First-principles data

| compound | space group | case | theory | remark | result | experiment |
|---|---|---|---|---|---|---|
| wurtzite cadmium sulphide(10-10) | - | 3.6 Å thin film | AM05 | doubtful: it includes the strain energy of another functional's geometry | surface energy γ 0.24 J m⁻² | - |
| IrNiGaBi(100) | Pmn21 | 5.9 Å thin film | LDA | doubtful: it includes the strain energy of another functional's geometry | surface energy γ 1.47 J m⁻² | - |
| Zr4Pd2O | Fd-3m | - | GGA-PBE | doubtful | mean density of states in a window of roughly ±0.4 eV centred on E_F 0.978 states/eV per atom | - |
| Heusler TiCo2Sn | Fm-3m | - | LDA | doubtful: the average over energy may be far from the value at the Fermi level itself, and can even change the other way | spin polarization P close to the Fermi level 59.83 % | - |
| AlNb2(11-20) | P63/mmc | 4.6 Å thin film | GGA-PBE | doubtful: it includes the strain energy of another functional's geometry | surface energy γ 1.96 J m⁻² | - |
| HfTi5N6 | P-1 | C substituting for N (next to 2 Hf and 4 Ti), 1 in 12 | GGA-PBEsol | - | ΔE_sub 1.79 eV | - |
| FeOCl-type titanium nitride bromide | - | isolated sheet, number of layers: 2 | PBE+D3(BJ) | - | electron affinity 5.62 eV | - |
| In5P3As2(100) | I-4m2 | 6.3 Å thin film | GGA-PBEsol | - | ionization energy 5.05 eV | - |
| RbLuSe2 | R-3m | As atom occupying a Se lattice site, sublattice concentration 1/14 | PBE+D3(BJ) | doubtful: the moment doesn't fit the electron count, so bands are partly filled on this k-mesh | total spin magnetic moment of the cell 0.871 μB; largest single-site spin moment (m_max) 0.417 μB | - |
| tantalum nitride | - | film, in (10-10) orientation,, slab thickness of about 8 Å | GGA-PBEsol | - | lattice parameter along the a axis 2.945 Å; cell length b 5.573 Å; mean nearest-neighbour distance 2.138 Å; z_max − z_min of the atomic positions 6.370 Å | - |
| MnVO4 | Cmmm | - | HSEsol | - | calculated energy band gap 0.00 eV | - |
| ZrSi2-type hafnium disilicide(001) | - | 5.5 Å thin film | GGA-PBEsol | - | mean nearest-neighbour distance 2.529 Å; extent of the slab's atomic coordinates along the surface normal 3.841 Å; shortest interatomic distance 2.376 Å | - |
| orthorhombic thallium(I) fluoride | Pbcm | isolated sheet, 1-layer | HSE06@PBE | - | ionization energy 6.62 eV | - |
| MnCoBi4 | P2/m | - | GGA-PBE | - | magnetization M 0.47 μ_B/atom | - |
| Cu2SnS3 | Cc | (010) surface, 11.3 Å film | GGA-PBE | - | electron affinity 4.68 eV | - |
| MgZnO2(11-20) | R3m | 6.5 Å thin film | GGA-PBEsol | - | surface energy γ 1.23 J m⁻² | - |
| Mo2S2SeTe | P3m1 | Bi substituting for Se (site 1 of 2), 1 in 6 | rVV10 | - | ΔE_sub 1.97 eV | - |
| Ag6InSn | P4/mmm | Zn atom occupying a Sn lattice site, sublattice concentration 1/4 | GGA-PBE | - | lattice parameter along the a axis 4.233 Å; length of lattice vector c 8.450 Å; avg. dopant–NN distance (12 neighbors) 2.939 Å; volumetric strain based on volume per atom -1.369 % | - |
| Al2SeS | - | isolated sheet | HSE | - | electron affinity 3.79 eV | - |
| Cd3GeS4 | R3m | - | GGA-PBEsol | doubtful | mean density of states in a window of roughly ±0.4 eV centred on E_F 0.091 states/eV per atom | - |
| HfNbSe4 | P2/m | isolated sheet, 1-layer | PBE+D3(BJ) | - | energy of cleavage 0.54 J m⁻² | - |
| FePtNi2 | Pmmm | - | GGA-PBE | - | magnetization M 1.11 μ_B/atom | - |
| PdPtSi2 | Pmn21 | - | revPBE | - | mean density of states in a window of roughly ±0.2 eV centred on E_F 0.273 states/eV per atom | - |
| alpha-germanium selenide | - | isolated sheet, number of layers: 2 | LDA | - | electron affinity 3.85 eV | GeSe (Pnma): electron affinity = 4.27 eV (ionisation energy less the band gap) |
| Hg2STe | P-4m2 | As atom occupying a S lattice site, -0.5% biaxial strain in the (001) plane, 1/8 doping | MACE-MPA-0+D3(BJ) (machine-learned potential) | - | ΔE_sub 0.92 eV | - |
| BN | P-6m2 | sheet, 2 layers | revPBE | doubtful | electron affinity 1.22 eV | BN (cubic, F-43m): electron affinity = -0.3 eV |
| InGaS2 | R3m | isolated sheet, number of layers: 2 | PBE0@PBE | doubtful | electron affinity 3.63 eV | - |
| MgAg2La(110) | Fm-3m | 7.6 Å thin film | r2SCAN+D4 | - | mean density of states in a window of roughly ±0.2 eV centred on E_F 0.639 states/eV per atom | - |
| SnGe3O8 | P2/m | - | GGA-PBE | - | ω_max(Γ) of the simulation cell 764.7 cm^-1 | - |
| Ba2YCu3O8 | P4/mmm | La atom occupying a Ba lattice site, sublattice concentration 1/4 | WC | doubtful: it includes the strain energy of another functional's geometry | ΔE_sub -3.06 eV | - |
| rhodium metal | - | film, in (110) orientation,, slab thickness of about 8 Å | GGA-PBEsol | - | lattice parameter along the a axis 2.672 Å; cell length b 3.779 Å; mean nearest-neighbour distance 2.576 Å; z_max − z_min of the atomic positions 6.472 Å | - |
| HfSiC2 | P63mc | neutral H interstitial, biaxially strained by +0.8% in the (0001) plane (ordered-cell indices), supercell of 32 atoms, chemical potentials of the pure elements | GGA-PBE | doubtful: it includes the strain energy of another functional's geometry | defect formation enthalpy ΔH_f 1.03 eV | - |